Simulation summary

- BaAg2SiO4 (space group I222): r2SCANh calculated direct gap Eg^dir 2.94 eV, mass density 6.32 g/cm3, energy above the convex hull of competing phases 57 meV/atom
- orthorhombic RbPrZnS₃ (space group Pnma): HSE (remark: 4f levels left out) calculated direct gap Eg^dir 2.31 eV
- Ga2Al2SnO8 (space group C2/m): HSE calculated direct gap Eg^dir 4.72 eV
- monoclinic AlBO₃ (aluminum orthoborate) (space group P2₁/c): HSE calculated direct gap Eg^dir 8.32 eV
- La3ThO5N (space group P-3m1): HSE calculated direct gap Eg^dir 4.01 eV, calculated band-gap energy (incl. SOC) 3.86 eV, mass density 7.57 g/cm3, energy above the convex hull of competing phases 57 meV/atom
- orthorhombic MnGe₃O₈ (space group Cmmm): HSE calculated direct gap Eg^dir 3.33 eV, calculated band-gap energy (incl. SOC) 3.16 eV, mass density 6.00 g/cm3, energy above the convex hull of competing phases 2 meV/atom
- Cu4Ge11Te13 (space group Cm): HSE calculated direct gap Eg^dir 0.97 eV
- cubic SrCdSi (space group F-43m): HSE calculated direct gap Eg^dir 0.98 eV
- monoclinic Sc₄Ga₄Ti₇GeNb₄Sb₄O₄₈ (space group Cm): HSE calculated direct gap Eg^dir 3.96 eV
- K6NaGeVO8 (space group P-1): HSE calculated direct gap Eg^dir 4.69 eV, mass density 2.76 g/cm3, energy above the convex hull of competing phases 25 meV/atom
- orthorhombic AgInTeSe (space group I2₁2₁2₁): r2SCAN+rVV10 calculated direct gap Eg^dir 0.46 eV
- Pb2Sb2O7 (space group P3121): HSE calculated direct gap Eg^dir 2.71 eV
- half-Heusler VCoSn (space group F-43m): HSE calculated direct gap Eg^dir 1.81 eV
- YOF (space group P21/m): r²SCAN calculated direct gap Eg^dir 5.70 eV [observed: YOF (R-3m): band gap = 7.2 eV (powder)]
- LiAgAl2Se4 (space group I-4): HSE06+D3 calculated direct gap Eg^dir 3.39 eV, mass density 4.42 g/cm3, energy above the convex hull of competing phases -3 meV/atom
- tetragonal MnGe₂O₆ (space group P4₂/mnm): HSE calculated direct gap Eg^dir 3.27 eV, calculated band-gap energy (incl. SOC) 3.05 eV, mass density 5.92 g/cm3, energy above the convex hull of competing phases 2 meV/atom
- Cs4Pt3S5 (space group R-3): HSE calculated direct gap Eg^dir 2.74 eV
- orthorhombic Lu₂TiO₅ (space group Cmcm): HSE calculated direct gap Eg^dir 4.88 eV
- tetragonal Be₄V₂O₉ (space group P-4): r²SCAN calculated direct gap Eg^dir 3.53 eV
- ZnIn2SnP4 (space group I-42m): HSE calculated direct gap Eg^dir 1.46 eV, calculated band-gap energy (incl. SOC) 1.43 eV
- rhombohedral Fe₃RuS₈ (space group R-3): HSE calculated direct gap Eg^dir 2.03 eV, calculated band-gap energy (incl. SOC) 1.97 eV
- triclinic ordered HgAs₀.₇₅P₁.₂₅ (space group P1): HSE calculated direct gap Eg^dir 1.38 eV
- rhombohedral BiP (bismuth phosphide) (space group R3m): HSE calculated direct gap Eg^dir 0.50 eV
- monoclinic YbLu₃AlSiO₉ (space group P2₁/c): HSE calculated direct gap Eg^dir 1.52 eV
- monoclinic VSbO₅ (space group P2₁/c): r²SCAN calculated direct gap Eg^dir 2.08 eV
- tetragonal V₂O₅ (vanadium pentoxide) (space group P4/n): r2SCAN+U+rVV10 calculated direct gap Eg^dir 1.76 eV [observed: V2O5 (Pmmn): smallest direct gap = 2.3 eV (powder, diffuse reflectance)]
- monoclinic Cs₆TlMnO₆ (space group P2₁/m): r²SCAN calculated direct gap Eg^dir 1.94 eV, calculated band-gap energy (incl. SOC) 1.94 eV
- hexagonal LiBeP (space group P6₃mc): r²SCAN calculated direct gap Eg^dir 2.19 eV
- ZnSb2 (space group P41212): HSEsol calculated direct gap Eg^dir 1.41 eV, mass density 5.63 g/cm3, energy above the convex hull of competing phases 8 meV/atom
- tetragonal ordered Zr₀.₅Ti₀.₅O₂ (space group I4₁/a): HSE calculated direct gap Eg^dir 5.03 eV [observed: Zr0.5Ti0.5O2 (alloy, Pbcn): band gap = 3.65 eV (diffuse reflectance at room temperature)]
- orthorhombic BaRh₂SnO₆ (space group Cmcm): HSE calculated direct gap Eg^dir 3.88 eV, mass density 6.07 g/cm3, energy above the convex hull of competing phases -36 meV/atom
- orthorhombic Nd₂PdPtO₅ (space group Pna2₁): r²SCAN (remark: 4f levels left out) calculated direct gap Eg^dir 1.96 eV